First-principles data

Within r²SCAN+rVV10, Ruddlesden–Popper Li2La2Ti3O10 is found to have a hole effective mass (harmonic mean over directions) of 1.435 m₀.

EuPdPtAs2 [P4/nmm, #129] was studied in PBE, where its total magnetic moment per atom equals 1.36 Bohr magnetons per atom.

MgY2GeS6 [P-6m2] was studied in PBE, where its DOS near EF (about ±0.2 eV) equals 0.442 states/eV per atom.

Within PW91, Fe2Co3Ni3 [P-4m2, #115] (remark: doubtful: it includes the strain energy of another functional's geometry) is found to have an E_f of -0.06 eV per atom.

Within vdW-DF, SbB3N4 [Pmm2, #25] (lattice fixed to that of AlB3N4) is found to have a DOS near EF (about ±0.2 eV) of 0.359 states/eV per atom.

Within RPBE, HfNbTi2O8 [Pm, #6] (+3.6% shear deformation between [100] and [010]) (remark: doubtful) is found to have a DOS near EF (about ±0.4 eV) of 0.325 states/eV per atom and a spin polarization near the Fermi level of 43.19 %.

In experiments on BaAu5 (P6/mmm), a = 5.69, c = 4.54 Å (CaZn5 type). BaAu5 [P6/mmm, #191] was studied in r²SCAN (remark: doubtful), where its cell length c equals 4.481 angstrom.

When unstrained Si (diamond cubic, Fd-3m) is measured, the highest zone-centre phonon is 520 cm⁻¹ (single crystal, micro-Raman). Si-XII (+2% biaxial strain in (0001), no Poisson relaxation) was studied in PET-MAD-S 1.6 (machine-learned potential) (remark: without LO-TO splitting), where its highest Γ-point phonon frequency equals 447 1/cm.

Within PBE+D3(BJ), In4SbBi3 [Pmma, #51] (Pmma ordering, 25% unlike pairs) is found to have a theoretical band-gap energy of 0.00 eV.

AlGa2P3 [I-4m2, #119] was studied in PBEsol, where its D_calc equals 3.551 g/cm^3, its mean nearest-neighbour distance equals 2.358 angstrom, its cell length a equals 3.853 angstrom, its cell length c equals 16.34 angstrom and its average Al-site bond length (4 nearest neighbors) equals 2.362 angstrom.

Measurements on unstrained CdTe (F-43m) find a highest zone-centre phonon of 141 cm⁻¹ (Raman scattering). Within Stillinger-Weber (force field), wurtzite CdTe [P63mc] (+3% biaxial strain in the (0001) plane, other dimensions held) (remark: without LO-TO splitting) is found to have a highest Γ-point phonon frequency of 162 1/cm.

Within PBE, Sr2Zr2P3Cl3 [Amm2] (at 0.5 GPa) is found to have a cell length a of 6.139 angstrom, a unit-cell edge length b of 6.218 angstrom, a cell length c of 12.90 angstrom, a D_calc of 3.757 g/cm^3, a mean nearest-neighbour distance of 2.664 angstrom and a distance from phosphorus to the closest atom in its first coordination shell of 2.281 angstrom.

Li8ZrO6 [R-3, #148] was studied in PET-OMAD-S (machine-learned potential), where its mean atomic volume equals 8.8 Å³ per atom.

MnGe3SSe3 [R3m, #160] was studied in PBE, where its total magnetic moment per atom equals 0.62 Bohr magnetons per atom.

Ni11Ge2Te4 [P4mm, #99] (+1% equibiaxial strain in (001)) was studied in rVV10, where its strain perpendicular to the (001) plane equals -1.317 %.

Within HSE06, TiSi3O8 [P3, #143] (pressurized to 1.5 GPa) is found to have a theoretical lowest direct band-gap energy E_dir of 6.245 eV.